Ag in Fm-3m, F trapped at a vacancy, F next to 12 Ag; r2SCAN meta-GGA (remark: not checked against measurements); interstitial F–vacancy binding energy without zero-point correction (positive = attractive): 1.27 eV
fluorine substituting for oxygen in amorphous indium gallium zinc oxide (In:Ga:Zn = 1:1:4), at an O site originally bonded to Ga at 1.82 Å, Zn at 1.89 Å, Zn at 1.92 Å; HSE06 hybrid DFT (remark: a learned potential made the glass; not checked against measurements; one site in one model); reaction energy ΔE for V_O (charge 0) + ½F₂ → filled site (charge +1) with EF at the conduction band minimum (negative if favourable): -4.34 eV; reaction energy ΔE for V_O (charge +2) + ½F₂ → filled site (charge +1) with EF at the conduction band minimum (negative if favourable): -5.00 eV
diamond-cubic Ge in Fd-3m, S on Ge's site, charge +1, 1 unpaired electron; DFT (PBEsol) (remark: from a small supercell, whose images affect the defect strongly); d(S–Ge) for the 3 closest Ge atoms: 2.52 Å; separation between sulfur and its 4th closest neighboring germanium atom: 2.55 Å
α-quartz SiO₂ in P3₂21, (N(O) + P(Si)) complex, charge -1, spin 1/2, about C1 symmetry, nucleus: O with 1 Si at 1.60 Å and 1 P at 1.79 Å, 1.79 Å from the atom with the most spin; r2SCAN on HSE06 geometries (remark: this charge is never the stable one); CQ(¹⁷O): -5.15 MHz; atomic spin population (Voronoi partitioning): 0.194 electrons
CH₃Cl(ads) → CH₃(ads) + Cl(ads) on Al-terminated γ-TiAl(110); rev-vdW-DF2 (remark: this method missed its lab check; the program warned about an electronic state); activation energy from the adsorbed reactant: 0.79 eV; saddle-point energy with respect to the gaseous reactant: 0.46 eV
regular network Ga-O bond near the interface of a-InGaZn₄O₇ with an a-Al₂O₃ overlayer, 0.3 Å into the amorphous InGaZn4O7 from interface 1, total charge 0, reaction: Ga-O + H2 → Ga-H + H-O; r2SCAN+rVV10 (remark: one path at one site in one model; an end point may not be fully relaxed; not checked against measurements); energy barrier from the initial state to the transition state: 0.98 eV
TiSi in Pnma, free-standing (010) slab, 0.91 nm thick,, 5 atomic layers, 300 K, current along [001]; PBEsol on rescaled r2SCAN geometries (remark: not checked against measurements; very sensitive to the Fermi level); ballistic electrical conductance per unit width with a rigid -0.2 eV shift of the Fermi level: 3.44 G₀/nm; ballistic electrical conductance per unit width with a rigid -0.1 eV shift of the Fermi level: 2.97 G₀/nm; ballistic electrical conductance per unit width with a rigid +0.1 eV shift of the Fermi level: 4.83 G₀/nm; ballistic electrical conductance per unit width with a rigid +0.2 eV shift of the Fermi level: 6.39 G₀/nm
H at an interstitial site in amorphous In-Ga-Zn oxide (In:Ga:Zn = 1:3:6 at. ratio), charge +1, as a hydroxyl whose O is bonded to Zn at 1.97 Å, In at 2.15 Å, with the next O 2.22 Å from H; r2SCAN meta-GGA (remark: a learned potential made the glass; this method's wavenumbers just missed their lab check); O-H stretching mode frequency (harmonic): 3636 cm-1; d(O–H): 0.970 Å; Bader charge of H: 0.57 e
amorphous InGaO_x (In/Ga = 3/1), O atom (bonded to 1 In and 2 Ga; 3.42 Å from the defect) at interstitial H (charge +1; as a hydroxyl; nearest metals In at 2.7 Å, In at 2.8 Å, In at 2.8 Å, Ga at 3.0 Å and In at 3.2 Å); r2SCAN meta-GGA (remark: not checked against measurements; a learned potential made the glass; includes a lasting rearrangement of the glass; without the cell's charged background, about 0.2 eV higher per unit of positive charge; with the core hole its sign may differ); initial-state O 1s core-level binding energy shift relative to the O average in the defect-free film: 0.22 eV; O 1s binding energy shift without final-state effects, relative to the same atom in the absence of the defect: 0.04 eV
ZrAl in Cmcm, point defect Zrᵢ; r2SCAN meta-GGA (remark: not checked against measurements; its lowest form is Zr on Al's site plus Al interstitial); a-axis migration volume: -0.9 Å^3; Vineyard prefactor for migration along a: 15 THz; imaginary mode frequency at the transition state (absolute value), hop along a: 1.8 THz
Si–Si oxidation in Si(OH)F₂–SiH₃ (Si cluster model) by CH3COOOH(aq), 3 further explicit waters, etchant at 1 mol/L, multistep oxidation; PBE0-D3(BJ)/SMD//B3LYP-D4 (remark: this method missed its lab check; the change with temperature is unreliable); log10 k (Eyring, per bond, k in s⁻¹, 80 °C, 1 M etchant): 4.7
a-La₂O₃/a-HfO₂ stack, O atom (bonded to 2 Hf at 2.08 Å and 1 La at 2.57 Å; 0.3 Å into the amorphous La2O3 from the interface) in a stack; HSE06 ΔSCF (remark: atoms' shifts narrowly missed their lab check; one small model of the interface); O 1s binding energy shift relative to the average inside the amorphous La₂O₃: 1.01 eV
planar-constrained hexagonal h-GaN with 25% of the cations replaced by Zn and 25% by Zr, stress-free, one quasi-random Ga24Zn12Zr12N48 cell; r2SCAN+rVV10 (remark: not checked against measurements); lattice constant a: 3.447 Å; cell length c: 4.685 Å
atomic N adsorbed on fluorinated bixbyite In2O3(111), with 3.4 bridging F per nm², coverage 0.56 per nm²; r2SCAN+rVV10 (remark: the gap nearly closes, so it's sensitive to the cell and method; a bond of the surface opens); shortest adsorbate–surface N–In distance: 2.35 Å; shortest adsorbate–surface N–O distance: 1.24 Å
substitutional S on Al sites at the Σ3 (111)[11̄0] STGB in CsCl-structured NiAl, 1.76 solute atoms per nm²; LAK + Landauer transport (remark: the same calculation in r2SCAN missed its lab check on pure metals' clean boundaries; may not be converged); excess specific resistance relative to the clean boundary: 0.196 fΩ m²; resistance-area product: 0.913 fΩ m²; mean electron reflectivity: 49.6 %; Landauer conductance per unit cross-sectional area: 0.5433 ×10¹⁵ S/m²
otherwise clean InP(001)-2×4 with mixed dimers, reaction CH3* + H* → CH4(g) (recombinative desorption) at the two atoms of one dimer (In-CH3 and P-H), 2.77 nm² cell; transition-state theory on ωB97M-V//r2SCAN+rVV10 (remark: r2SCAN+rVV10 missed its lab check on barriers); log₁₀ of the first-order rate constant for barrier crossing at 400 °C, in s⁻¹: -0.6; log₁₀ of the first-order rate constant for barrier crossing at 550 °C, in s⁻¹: 1.8; log₁₀ of the first-order rate constant for barrier crossing at 700 °C, in s⁻¹: 3.5
gas-phase reaction CoCp(CO)2 + Si(CH3)(OSiH3)3 → Co(CH3)(CO)2 + Si(OSiH3)3(cyclo[CHCHCHCHCH]), second reactant: a molecular model of a methyl; surface modeled: a low-k organosilicate; PW6B95-D3(BJ)//ωB97X-D3(BJ) (remark: not checked against measurements); enthalpy change at 298 K from the separated reactants to the singlet activated complex of step 1 of 2: 210.6 kJ mol⁻¹
Ru monomer on a monolayer of Ni strained pseudomorphically to Cu(111); r2SCAN+rVV10 (remark: not checked against measurements; the added element's arrangement is assumed); adatom migration barrier for hopping in the most favourable direction: 0.106 eV
Cu15Si4 in I-43d; rev-vdW-DF2; average volume per atom: 12.0 Å3/atom; vs expt.: volume 11.99 Å³/atom (diffraction)
1L-GeSe in the SnS-type phase, at -1% biaxial strain, relaxed from a polar start; HSE06 on r2SCAN+rVV10 geometries (remark: not checked against measurements); valence band maximum relative to the vacuum above (at 0.78 of the way from Γ to X): -4.949 eV; CBM energy at 0.77 of the distance from Γ to Y, referenced to the top-surface vacuum level: -3.257 eV
F-terminated m-HfO₂(1̄11) (18.3 F nm⁻²), Hf atom (bonded to 4 N, and to 2 F of the surface) of intact adsorbed Hf(NMe2)4, coverage 0.76 per nm²; r2SCAN ΔSCF on r2SCAN+rVV10 geometries (remark: not checked against measurements; the surface is metastable, as it has a lower form; a bond of the surface opens; less sure for a transition metal in a compound); shift of the Hf 4f7/2 core-electron binding energy (CEBE) from that of Hf bonded to 4 N in an isolated Hf(NMe2)4 molecule: 2.89 eV; initial-state part of the Hf 4f7/2 shift (relative to Hf bonded to 4 N in gaseous Hf(NMe2)4): 3.74 eV; final-state (screening) part of the Hf 4f7/2 shift (relative to Hf bonded to 4 N in gaseous Hf(NMe2)4): -0.85 eV
ordered Sc₀.₁₂₅Al₀.₈₇₅N in Cm, point defect As(Al), an ordered alloy, on the 2a site with 4 N neighbours at a mean 1.91 Å; DD-RSH-CAM; nearest-neighbour As–N distance, charge state -4: 2.04 Å; As displacement from the ideal lattice site, charge state -4: 0.94 Å
homogeneous gas-phase protolytic reaction between SiH₂Cl₂ and CH₃OH producing SiHCl₂OCH₃ and H₂; r2SCAN-D4//ωB97X-D3(BJ); ΔH_rxn at 298 K: -114.4 kJ mol⁻¹
TiO₂:Sn (rutile, 1 Sn_Ti in 8 f.u.), (001) film at 0% biaxial strain, space group C2/m, the ideal rutile cell's axes a ≤ b; DFT (PBEsol) (remark: not checked against measurements); a: 4.623 Å; b: 4.623 Å; unit-cell dimension c: 2.974 Å; V/Z: 31.77 Å^3; largest cell-angle deviation Δθ_max from 90°: 0.3 degrees
amorphous InGaZnO4 of low density (5.24 g/cm³), Zn atom (neighbours O at 1.88, 1.89, 2.03 and 2.04 Å; nearest metal In at 2.79 Å; 4.38 Å from the defect) at an O vacancy (charge +1; the missing O was bonded to 1 In, 2 Ga and 1 Zn; nearest metals Ga at 1.8 Å, Ga at 1.9 Å, In at 2.7 Å, Zn at 2.9 Å and Zn at 3.7 Å); r2SCAN meta-GGA (remark: a learned potential made the glass; this form is never the stable one in HSE06); local s spin magnetization inside the PAW sphere: 0.002 electrons; spin-up minus spin-down p occupancy of the atom's PAW sphere: 0.002 electrons; spin-up minus spin-down d occupation in the atom's PAW sphere: 0.001 electrons
hcp Ru(0001) / 12 atomic planes of O-terminated rutile RuO2(100) / hcp Ru(0001) junction, listed from the bottom up, matched at 12:5:12 surface cells, strained by up to 3%, close-packed rows parallel; PBEsol + Landauer transport (remark: the same calculation in r2SCAN missed its lab check on sharp joins of pure metals; an idealized interface; a layer is distorted or partly rebuilt; its magnetic state is unsure; a lower structure may exist); resistance-area product: 2.70 fΩ m²; mean electron reflectivity: 82.1 %; Landauer conductance per unit cross-sectional area: 0.3042 ×10¹⁵ S/m²
atomic H adsorbed on Mo(110), with half a layer of O in threefold hollows (2×1), coverage 0.89 per nm²; rev-vdW-DF2; shortest adsorbate–surface H–Mo distance: 1.88 Å
host O atom near the interface of a-HfO₂ on a-InGaZn₄O₇, 3.1 Å into the amorphous HfO2 from interface 2, total charge +1, reaction: O-H → H on another O, sought towards the channel's middle; HSE06 hybrid DFT (remark: one path at one site in one model; the products have a lower arrangement; not checked against measurements); reverse barrier: 0.26 eV; energy difference between final and initial states, E_f − Ei: 0.16 eV
bulk ZnO (P63mc) in which gallium occupies 2.78% of the zinc positions (impurity density 1.2×10²¹ cm⁻³), periodic array of neutral dopants, at the undoped r2SCAN lattice, no spin-orbit coupling; r2SCAN meta-GGA (remark: not checked against measurements); Fermi energy referenced to the CBM (RBA, dopant-free host, same electron density): 1.216 eV; Fermi-level DOS of the undoped crystal in the rigid-band approximation (RBA) at the same electron density n: 2e+21 per eV per cm³
H-covered Si(001)-2×1, reaction H* + H* → H2(g) (recombinative desorption) at neighbouring atoms of two dimers in one row (Si-H and Si-H), 2.36 nm² cell; HSE06-D3(BJ)//r2SCAN+rVV10 (remark: r2SCAN+rVV10 missed its lab check on barriers); barrier height: 2.31 eV; reverse barrier height with respect to the products in their adsorbed state: 0.06 eV; energetic span of the reaction path, desorption included (largest rise from any state to a later one): 2.33 eV
CN adsorbate on Ru(0001); rev-vdW-DF2 (remark: this method missed its lab check); E_f [CH₄(g)/NH₃(g)/H₂(g) reference]: 1.68 eV
AlN(0001) with a mixed 3:1 NH₂:NH₃ termination, one group on every top Al atom, reaction N-H* + MoCl5 → N-MoCl4* + HCl, 1.00 nm² cell, gas at 10 Pa; transition-state theory on optB88-vdW//r2SCAN+rVV10 (remark: r2SCAN+rVV10 missed its lab check on sticking probabilities; a lower path may exist; a proton moves first, over the path's highest saddle; includes a surface proton's move; other bonds change too; the polar slab has an unscreened field); activation energy of the reaction from the adsorbed state, from the local Arrhenius slope at 250 °C: 0.49 eV; lg(k/s⁻¹) for the reaction starting from the adsorbed state, 250 °C: 8.8